Simulation summary

Q: What does r2SCAN+rVV10 give for the (11-20) surface of NiPtBi2 [P-3m1] (6.4 Å film)?
A: The WF is 4.6 eV.

Task: estimate the rVV10 result for Pd substituting for As (6-fold site) in As2Se3 [C2/m] (1 in 12) (remark: doubtful: the moment doesn't fit the electron count, so bands are partly filled on this k-mesh).
Answer: calculated occupied-unoccupied gap 0.000 eV

Q: What does HSE12 give for a (100)-oriented slab of Ca-Pd-Bi compound CaPdBi (about 11 Å thick (on the ordered crystal's own axes), with In for the outermost Bi)?
A: The calculated band gap is 0.0 eV.

Task: estimate the r²SCAN result for a neutral Al-on-Sb antisite (site 7 of 7) in Ga7AlAsSb7 [R3m] (48-atom cell, from the pure elements).
Answer: energy of formation 1.7 eV

Task: estimate the HSE result for Zn substituting for Ge in Ni2GeO4 [Fd-3m] (1 in 4).
Answer: calculated largest gap near EF 2.438 eV, calculated occupied-unoccupied gap 0.000 eV, total spin moment ms of the cell 14 μB and highest spin moment of any atom 1.711 μB

Q: What does r²SCAN give for Ba4Ag4ZnCoO4Se4 [#65]?
A: The calculated band gap is 0.5 eV.

Task: estimate the PBEsol+DMFT result for Co2AlSi2 [P-3m1].
Answer: largest paramagnetic-state d-shell local moment at long times 0.000 μB and max. d-shell μ_inst 1.284 μB

Q: What does N12 give for Ag3SnSe4 [I-42m]?
A: The electronic density of states near the Fermi level (within about 0.4 eV) is 0.552 states/eV per atom.

Q: What does r2SCAN+rVV10 give for Ag_Cu in CoCuF6 (cobalt copper fluoride) [#12] (1 in 4) (remark: doubtful: the cells may be in different spin or electronic states, so their differences needn't come from the stated change)?
A: The total spin moment ms of the cell is 16 μB.

Q: What does PET-OMat-S (machine-learned potential) give for the Y-Pt-Ga compound Y3Pt2Ga4 [#12]?
A: The V/N is 20 Å³ per atom.

Q: What does r²SCAN give for ordered MgSe0.25Te0.75 [#38]?
A: The reciprocal of the direction-averaged inverse hole effective mass is 0.504 m_e, the isotropic shear modulus μ (Hill approximation) is 14.73 GPa, the VRH-averaged elastic modulus E is 39.39 GPa, the ν_VRH is 0.337, the longitudinal acoustic velocity (polycrystalline average) is 4.046 km/s and the polycrystalline transverse sound velocity is 2.006 km/s.

Q: What does GGA-PBEsol give for neutral Sc_Zn in ScZnCrO4 (scandium zinc chromium oxide) [#74] (28-atom cell) (remark: doubtful)?
A: The total spin moment ms of the cell is 0.001 μB and the highest spin moment of any atom is 2.549 μB.

Q: What does r²SCAN give for WSnS3Te [#44]?
A: The length of lattice vector a is 6.698 angstrom, the b is 8.783 angstrom, the unit-cell edge length c is 10.97 angstrom, the ρ is 5.418 g/cm3, the avg. NN distance rNN is 2.481 angstrom and the min. internuclear distance is 2.306 angstrom.

Q: What does vdW-DF2 give for a (110)-oriented slab of Co-Pt-Cu compound CoPt2Cu (about 8 Å thick, with Rh for the outermost Co)?
A: The WF is 5.6 eV.

Task: estimate the PET-OMat-S (machine-learned potential) result for TiNbMo4 [Cmmm].
Answer: V/N 16 Å³ per atom

Task: estimate the r²SCAN result for F_O (site 1 of 2) in Mn2InTaO6 (manganese indium tantalum oxide) [#146] (1 in 24).
Answer: calculated largest gap near EF 1.421 eV and calculated occupied-unoccupied gap 0.000 eV

Q: What does BEEF-vdW give for Tl_Ga in La2Au4GaGe3 (lanthanum gold gallium germanide) [#115] (1 in 4) (remark: doubtful: it includes the strain energy of another functional's geometry)?
A: The substitutional energy is 1.0 eV.

Q: What does PET-OMAD-S (machine-learned potential) give for the (110) surface of Zr-Zn-In compound Zr2ZnIn [#47] (7.4 Å film)?
A: The surface energy is 1.5 J m-2.

Q: What does r²SCAN give for SrHgO2 (strontium mercury oxide) [#166]?
A: The length of lattice vector a is 3.840 angstrom and the unit-cell edge length c is 19.18 angstrom.

Q: What does HSE give for the (010) surface of Au-Cu-Sn compound AuCuSn3 [#2] (13.8 Å film)?
A: The WF is 4.3 eV.

Q: What does SevenNet-l3i5 (machine-learned potential) give for HfZrC (hafnium zirconium carbide) [#156] (remark: without LO-TO splitting)?
A: The maximum zone-center phonon frequency (no LO-TO splitting) is 515 cm⁻¹.

In the lab, SiO2 (P42/mnm) shows a = 4.181, c = 2.667 Å (300 K, diffraction).
Task: estimate the HSE result for stishovite (SiO2).
Answer: length of lattice vector a 4.180 angstrom and unit-cell edge length c 2.662 angstrom

Q: What does PET-OMAD-S (machine-learned potential) give for a neutral Zn vacancy (site 1 of 2) in Zr4Zn3Al [P4/mmm] (32-atom cell, from the pure elements)?
A: The energy of formation is 1.9 eV.

Q: What does DFT-LDA give for a neutral Al-on-Ge antisite in ScAlGe [P4/nmm] (24-atom cell, from the pure elements) (remark: doubtful: it includes the strain energy of another functional's geometry)?
A: The energy of formation is 0.5 eV.

Task: estimate the MACE-MPA-0 (machine-learned potential) result for the Nb-Mo-Cr compound Nb4Mo3Cr [#123].
Answer: E_form -0.1 eV/atom

Q: What does DFT-LDA give for ordered Na0.5Li0.5HSe [#34] (remark: doubtful: it includes the strain energy of another functional's geometry)?
A: The E_form is -0.6 eV/atom.

Q: What does PBEsol+D3 give for a 2D sheet of BiSbTe3 [#160] (2 layers)?
A: The electron affinity is 4.5 eV.

Q: What does GGA-PBEsol give for the (10-10) surface of La-In-Ga compound La3In2Ga [#164] (4.7 Å film)?
A: The surface energy is 1.0 J m-2.

Task: estimate the r²SCAN result for Rb2InGaAs2O [#1].
Answer: V/N 26 Å³ per atom

Task: estimate the MS-B86bl result for Ce2U2B3C5 [#25] (remark: doubtful: it includes the strain energy of another functional's geometry).
Answer: E_form -0.3 eV/atom

Task: estimate the HSE result for the (10-10) surface of La2PtAs2 [P63/mmc] (15.0 Å film) (remark: doubtful: it includes the strain energy of another functional's geometry).
Answer: surface energy 1.4 J m-2

Q: What does r2SCAN+SOC give for the (010) surface of W-Pt compound WPt5 [#65] (11.7 Å film) (remark: doubtful: it includes the strain energy of another functional's geometry)?
A: The surface energy is 1.8 J m-2.